Computed values

brownmillerite Ba2In2O5, +1% uniaxial strain parallel to [100] / PET-OMat-S (machine-learned potential) / volume per atom: 17.8 Å³ per atom [experiment: unstrained Ba2In2O5 (Ima2): volume 16.97 Å³/atom (diffraction)]
tetragonal Na2CaZnF6 (#123) / DFT (PBEsol) / volume per atom: 14.9 Å³ per atom